DFT results

crystal & symmetry & case & functional & remark & result & experiment \\
\hline
HgCd2S2Se & P3m1 & (11-20) surface, 6.4 Å film & PBE & - & γ_surf 0.28 J m⁻² & - \\
hexagonal Sn & P63/mmc & phosphorus on a lattice site (P_Sn) (site 1 of 2), 3.12% P-doped & PBEsol & - & D(E) averaged from about 0.4 eV below to about 0.4 eV above E_F 0.160 states/eV per atom & - \\
tetragonal AlGaCu2Se4 & I-4 & neutral gallium on the aluminum site (Ga_Al), 32-site supercell, all Δμ = 0 relative to the elemental phases & PBE+D3(BJ) & doubtful: it includes the strain energy of another functional's geometry & formation energy 0.55 eV & - \\
monoclinic WS2 & Cm & - & GFN1-xTB (tight binding) & - & volume 16.9 A^3/atom & WS2 (R3m): volume = 17.74 Å³/atom (diffraction) \\
rhombohedral Si2GeSn & R3m & (11-20)-oriented surface, film thickness: 6.1 Å, termination: H & PBEsol & - & ionization potential (IP) 4.72 eV & - \\
tetragonal ZnLiPS4 & I-4 & germanium atom occupying a phosphorus lattice site (Ge_P), 1 of 5 replaced & HSE06 & - & computed width of the largest electronic gap close to E_F 3.741 eV; computed highest occupied to lowest unoccupied eigenvalue gap 0.000 eV; total magnetization of the cell 0.993 μB; maximum local spin moment 0.111 μB & undoped ZnLiPS4 (I-4): band gap = 3.38 eV (powder, optical gap) \\
elpasolite YNaRb2F6 & - & scandium atom occupying an yttrium lattice site (Sc_Y), 1 of 4 replaced & PBE & - & ΔE_sub 0.20 eV & - \\
tetragonal MnMgGe & P4/nmm & (001)-oriented surface, film thickness 12.9 Å & PBEsol & - & mean nearest-neighbor separation 2.556 Å; distance between the top and bottom atomic planes of the slab 10.56 Å; min. internuclear distance 2.446 Å & - \\
monoclinic BiScSb2Te6 & Cm & nanosheet, 1L & rVV10 & - & hole eff. mass (directional harmonic avg.) 0.831 m_0 & - \\
tetragonal AlCo2Fe3 & P4/mmm & neutral carbon in an interstitial position (C_i), supercell size: 24 atoms & revPBE & - & D(E) averaged from about 0.4 eV below to about 0.4 eV above E_F 0.846 states/eV per atom; degree of spin polarisation around E_F -51.43 %; total magnetization of the cell 38.17 μB; maximum local spin moment 2.624 μB & - \\
tetragonal NbHfC2 & P4/mmm & (110)-oriented surface, film thickness 6.8 Å & r²SCAN & - & D(E) averaged from about 0.2 eV below to about 0.2 eV above E_F 0.246 states/eV per atom & - \\
PtCs2Br6 & - & (110)-oriented film, thickness ≈ 8 Å, indices referred to the ordered cell, I substituted for the outermost Br & PW91 & - & computed smallest direct gap 1.034 eV & - \\
monoclinic ZrHfN2S & Cm & - & HSE06 & - & computed band-gap energy 1.83 eV & - \\
hexagonal BiHg2K2Sb & P-6m2 & neutral missing bismuth atom (v_Bi), supercell size: 24 atoms & PBE+D4 & doubtful: the moment doesn't fit the electron count, so bands are partly filled on this k-mesh & total magnetization of the cell 0.778 μB; maximum local spin moment 0.141 μB & - \\
rhombohedral Ti2CN & R-3m & neutral missing nitrogen atom (v_N), supercell size: 28 atoms & LDA & - & D(E) averaged from about 0.4 eV below to about 0.4 eV above E_F 0.292 states/eV per atom & - \\
tetragonal Cs2ClBr & P4/mmm & neutral chlorine on the bromine site (Cl_Br), supercell size: 32 atoms & r²SCAN & - & average outward breathing displacement of the defect's nearest neighbours -0.044 Å; maximum atomic displacement in the host lattice 0.045 Å & - \\
β-Nb2N & P-31m & neutral missing niobium atom (v_Nb), 27-atom host supercell, N-rich regime & PBE & - & formation energy 1.44 eV & - \\
orthorhombic InScN2 & Amm2 & neutral missing indium atom (v_In) (site 2 of 3), 24-site supercell, all Δμ = 0 relative to the elemental phases & WC & doubtful: it includes the strain energy of another functional's geometry & formation energy 4.70 eV & - \\
matlockite (PbFCl) & P4/nmm & selenium atom occupying a chlorine lattice site (Se_Cl), 1 of 8 replaced & LDA & - & computed width of the largest electronic gap close to E_F 2.127 eV; computed highest occupied to lowest unoccupied eigenvalue gap 0.128 eV & undoped PbFCl (P4/nmm): band gap = 5.2 eV (single crystal, reflection spectroscopy) \\
RbKTiCl6 & F-43m & neutral Rb interstitial, 36-atom cell & PBEsol & - & total magnetization of the cell 1 μB; maximum local spin moment 0.213 μB & - \\
orthorhombic Ni2GeSi & Pmc21 & (010)-oriented surface, film thickness 5.7 Å & RPBE & doubtful: it includes the strain energy of another functional's geometry & γ_surf 1.84 J m⁻² & - \\
trigonal Zn3Cd2MgS3Se3 & P31m & - & PBE & - & volume 24.2 A^3/atom & - \\
CdCl2-type CdBr2 & - & nanosheet, 2-layer stack & HSEsol & - & ionization potential (IP) 8.09 eV & - \\
orthorhombic GeSiO4 & C2221 & - & r²SCAN & - & volume 14.3 A^3/atom & - \\
IrPt7 & Cmmm & - & r²SCAN & - & D(E) averaged from about 0.4 eV below to about 0.4 eV above E_F 1.391 states/eV per atom & - \\
In5P4As & R3m & - & PBE & - & C44 26.24 GPa; ν_VRH 0.276; empirically estimated Vickers hardness 4.523 GPa; v_L (polycrystal) 4.515 km/s; S-wave velocity of the polycrystalline material 2.513 km/s; Debye temperature Θ_D from the average sound velocity 277.5 K & - \\
Pd2GeSi & Pmc21 & (010) surface, 18.8 Å film & LDA & - & E_vac − E_F 4.58 eV & - \\
MgFeF4 & Cmmm & (100) surface, 10.0 Å film & PBEsol & - & total magnetic moment per atom 0.67 Bohr magnetons per atom & - \\
1T-Nb2CS2 & P-3m1 & nanosheet, 2-layer stack & PBE+D3(BJ) & - & D(E) averaged from about 0.2 eV below to about 0.2 eV above E_F 0.262 states/eV per atom & - \\
InRbTe2 & - & (101)-oriented film, ca. 8 Å thick, outermost rubidium exchanged for cesium & rVV10 & - & computed smallest direct gap 1.499 eV & - \\
zinc-blende SiGe & F-43m & neutral Ge vacancy, 32-atom cell & LDA & doubtful: the moment doesn't fit the electron count, so bands are partly filled on this k-mesh & total magnetization of the cell 0.667 μB; maximum local spin moment 0.105 μB & - \\
cubic CoSr2H6 & Fm-3m & antimony atom occupying a strontium lattice site (Sb_Sr), 1 of 8 replaced & PBE & - & D(E) averaged from about 0.4 eV below to about 0.4 eV above E_F 0.123 states/eV per atom & - \\